DFT results

Within PET-OMat-S (machine-learned potential), Zn$_3$Cr$_4$Hf in No. 123 (remark: not the ground state) is found to have an elastic constant C$_{44}$ of 76.16 GPa, a Poisson's ratio (Hill) of 0.269, a polycrystalline longitudinal sound velocity of 4.621 km s⁻¹, a polycrystalline transverse sound velocity of 2.597 km s⁻¹ and a Θ$_D$ (elastic) of 347.1 K.
Ti$_2$P in No. 62 was studied in PET-OMat-S (machine-learned potential) (remark: without LO-TO splitting), where its top zone-centre optical mode equals 440 cm^-1.
InAu$_6$Sb in No. 25 (uniaxial strain ∥ [100]: +1.5%) was studied in DFT-HSE06, where its calculated energy band gap equals 0.00 eV.
Within DFT-r2SCAN, Ca3MgW4O16 in C2 (remark: doubtful) is found to have a directional harmonic mean hole mass ⟨1/m$_h$*⟩⁻¹ of 2.687 m_e.
Within DFT-PBEsol, Mn$_2$B in No. 140 is found to have a volume per atom of 8.6 A^3/atom. Measurements on Mn2B (I4/mcm) find a volume of 9.29 Å³/atom (diffraction).
Within HISS, Rh$_2$NpGe$_2$ in No. 139 is found to have a calculated energy band gap of 0.00 eV.
Within vdW-DF-C09, BaMgTe2 in P4/mmm is found to have a volume per atom of 35.8 A^3/atom.
Within DFT-PBEsol, Fe in Fm-3m is found to have a D(E) averaged from about 0.2 eV below to about 0.2 eV above E$_F$ of 1.631 states/eV per atom, a mean Fermi speed of 3.772 10⁵ m/s and a DOS spin polarization near E$_F$ of -8.82 %.
TlLaSeTe in No. 160 was studied in AM05, where its formation energy from the elements equals -1.28 eV per atom.
WZr$_4$ in No. 87 was studied in EAM (force field), where its volume per atom equals 21.3 A^3/atom.
Mg3S2Se in Cc was studied in DFT-HSE06, where its calculated energy band gap equals 4.09 eV.
Within MACE-MPA-0 (machine-learned potential), Cs2NaFeF6 in Fm-3m is found to have a volume per atom of 18.0 A^3/atom. As measured, Cs2NaFeF6 (Fm-3m) has a volume of 16.68 Å³/atom (diffraction).
Mo$_3$NbSe$_2$Te$_6$ in No. 156 was studied in rev-vdW-DF2, where its formation energy from the elements equals -0.37 eV per atom.
Within DFT-HSE06, In4Ga3AlAs8 in P-4m2 (+3% uniaxial strain along [110], other dimensions held) is found to have a calculated lowest direct band-gap energy E$_{dir}$ of 0.632 eV, an elastic strain energy of 6.392 meV/atom and a tension-positive uniaxial stress of 2.705 GPa.
C$_{12}$H$_8$N$_2$O$_4$ in No. 2 was studied in HSE06+D3(BJ), where its volume per atom equals 9.5 A^3/atom. Measurements on C12H8N2O4 (P-1) find a volume of 9.78 Å³/atom (298 K, diffraction).
ZrRuSr$_2$O$_6$ in No. 123 was studied in DFT-r2SCAN, where its calculated energy band gap equals 0.00 eV.
Within HSE12, perovskite NiLuO$_3$ in No. 62 (+4.5% shear deformation between [010] and [100]) is found to have a magnetic moment per atom of 0.20 μ_B/atom.
Within DFT (LDA), Sc5Co4In in P4/mmm (remark: doubtful) is found to have a volume per atom of 15.4 A^3/atom.
Within DFT-r2SCAN, TlCs$_3$F$_6$ in No. 139 is found to have a strong-absorption edge at α = 10 × 10⁴ cm⁻¹ of 5.321 eV, a spectral reflectance at 589 nm of 4.688 %, a n(589 nm) of 1.553, an extinction coefficient κ (λ = 589 nm) of 0.000, a n(193 nm) of 1.520 and an extinction coefficient κ (λ = 193 nm) of 0.127.
α-Pd$_3$Nb (+3% equibiaxial strain in (110), other strain components zero) was studied in DFT-r2SCAN, where its D(E) averaged from about 0.2 eV below to about 0.2 eV above E$_F$ equals 0.489 states/eV per atom, its mean Fermi speed equals 4.512 10⁵ m/s, its elastic strain energy equals 39.12 meV/atom and its direction-averaged in-plane stress σ$_{ip}$ (positive for tension) equals 12.74 GPa.
Al$_5$Cu$_3$NiRh in No. 99 was studied in DFT-HSE06, where its wavenumber of the lowest-lying optical phonon at the Brillouin zone centre (negative if imaginary) equals 79.08 cm^-1.
AuIrCa in No. 74 was studied in PET-OMat-S (machine-learned potential), where its bulk elastic modulus equals 114 GPa.
Hf$_2$NbV$_3$N$_6$ in No. 156 was studied in TM, where its D(E) averaged from about 0.4 eV below to about 0.4 eV above E$_F$ equals 0.584 states/eV per atom.
Within MS2, CdGaInO$_4$ in No. 160 is found to have a m$_e$* of 0.16 m_e.
Within rev-vdW-DF2, CrW$_2$Te$_4$Se$_2$ in No. 156 is found to have a volume per atom of 24.5 A^3/atom.
HgAgAu$_5$Pd$_2$ in No. 1 was studied in PET-MAD-S 1.6 (machine-learned potential), where its volume per atom equals 17.5 A^3/atom.
Al$_5$NiMoTi in No. 3 was studied in DFT-HSE06 (remark: doubtful: it includes the strain energy of another functional's geometry), where its formation energy from the elements equals -0.36 eV per atom.
Zr$_2$GeC MAX phase was studied in DFT-PBEsol, where its volume per atom equals 16.1 A^3/atom.
VSe in No. 63 (uniaxial strain ∥ [010]: +3%) was studied in LDA+U, where its maximum local spin moment equals 2.559 μB.
Within DFT-PBEsol, Sn$_4$Au$_2$Cu in No. 12 is found to have a volume per atom of 22.0 A^3/atom.
Within DFT-r2SCAN, AlAg$_2$O$_4$ in No. 88 is found to have a volume per atom of 11.2 A^3/atom.
BiHf$_2$As in No. 166 was studied in PET-MAD-S 1.6 (machine-learned potential), where its bulk elastic modulus equals 99 GPa.